DFT results

r2SCAN gives BiLa$_{2}$I$_{2}$ (P$\bar{3}$m1) a formation enthalpy of -1.55 eV per atom.
PBE gives YTe$_{3}$ (P2$_{1}$/m) a calculated electronic band gap of 0.00 eV.
PBE predicts that K2NiF4-type Rb2ZnF4 (I4/mmm) has a calculated smallest valence-to-conduction band separation at the same k-point of 5.35 eV.
r2SCAN predicts that V3O2F4 (P42/mnm) has a transport spin polarization for the optimal current direction of 0.0 %, a maximum altermagnetic splitting ΔE$_{max}$ of 0.00 eV, a mean altermagnetic spin-splitting energy ⟨ΔE⟩ of 0.000 eV and an energy of the lowest non-altermagnetic order relative to the lowest altermagnetic order of -1.8 meV per magnetic atom.
r2SCAN gives PbSc$_{2}$N (P6$_{3}$/mmc) a formation enthalpy of -1.33 eV per atom.
HSE06 gives ZrI$_{2}$ (R$\bar{3}$) a calculated smallest valence-to-conduction band separation at the same k-point of 0.85 eV. In the lab, ZrI2 (α (β-MoTe2 type), P21/m) shows a band gap of 0.1 eV (approximate, electrical).
r2SCAN+rVV10 predicts that Rh$_{8}$K$_{3}$As$_{4}$Te$_{4}$ (I4/mmm) has a magnetic moment of 0.00 μB per atom.
HSE06 predicts that CdI2-type GeI$_{2}$ (P$\bar{3}$m1) has a calculated smallest valence-to-conduction band separation at the same k-point of 2.59 eV. In experiments on it, the band gap is 2.59 eV (optical measurement).
r2SCAN predicts that CuSr$_{2}$F$_{6}$ (P2$_{1}$) has an atomic volume of 15.1 Å^3/atom. In the lab, CuSr2F6 (Cmce) shows a volume of 14.88 Å³/atom (diffraction).
HSE06 gives CaS$_{2}$O$_{6}$ (R$\bar{3}$) a calculated electronic band gap of 7.07 eV.
r2SCAN gives cotunnite HfO$_{2}$ (Pnma) a ρ$_{calc}$ of 11.83 g cm⁻³, an E$_{hull}$ (compound itself excluded from the hull) of 113 meV atom⁻¹ and an E$_{coh}$ of 7.74 eV per atom. Experimentally, HfO2 (phase not stated) has a cohesive energy of 7.98 eV per atom (atomization enthalpy at 298 K, from measured heats, thermochemical cycle). Experimentally, HfO2 (tetragonal, P42/nmc) has a density of 10.01 g/cm³ (theoretical density).
r2SCAN gives Na$_{3}$NCl$_{6}$ (P$\bar{1}$) a formation enthalpy of -1.26 eV per atom.